Formula & Symmetry & Case & experimental value & Theory & Remark & Mean atomic volume [Å³ per atom] \\
\hline
Al2PSb & R3m & - & - & LAK & - & 25.4 \\
Hf2GeSiO8 & I-4, no. 82 & - & - & MACE-MPA-0 (machine-learned potential) & - & 10.3 \\
HfTaW4 & F-43m, no. 216 & - & - & SevenNet-l3i5 (machine-learned potential) & - & 18.0 \\
TiS2 & P-3m1 & -2.4% uniaxial strain along [1-100] & unstrained TiS2 (P-3m1): volume 18.96 Å³/atom (diffraction) & GFN1-xTB (tight binding) & doubtful: it relaxed to a cell whose proportions differ from the given one's by over 8% & 17.1 \\
PtCo2Al6 & P4/mmm, no. 123 & at 4 gigapascals & - & PET-OMat-S (machine-learned potential) & - & 15.4 \\
Cd3HgTe4 & Pm, no. 6 & uniaxial [010] strain of +3% & - & Stillinger-Weber (force field) & - & 34.3 \\
CdZnO2 & R3m, no. 160 & - & - & PBE & - & 14.5 \\
Hg3SSeTe & P3m1, no. 156 & - & - & r2SCAN & - & 30.5 \\
TiZr2N3 & P-3m1, no. 164 & - & - & PET-OMAD-S (machine-learned potential) & - & 11.0 \\
B2 TiPt & - & at 3 gigapascals & TiPt (Pm-3m) at ambient pressure: volume 16.26 Å³/atom (diffraction) & MEAM (force field) & - & 15.9 \\
SnGe3Te4 & Cm, no. 8 & - & - & AM05 & - & 27.6 \\
RuPd2Ni3Si3 & Amm2, no. 38 & - & - & SevenNet-l3i5 (machine-learned potential) & - & 12.6 \\
Cd2HgS2Se & P3m1, no. 156 & +1.6% (0001) biaxial strain & - & PET-OMAD-S (machine-learned potential) & - & 26.5 \\
SnSi2Ge3 & P3m1, no. 156 & uniaxial [0001] strain of -1% & - & PBEsol & - & 23.5 \\
hcp Ag & P6_3/mmc, no. 194 & - & volume 17.81 Å³/atom (diffraction) & LDA & - & 16.1 \\
AgCuAl2 & Cm, no. 8 & uniaxial [001] strain of -0.8% & - & PET-OMat-S (machine-learned potential) & - & 15.2 \\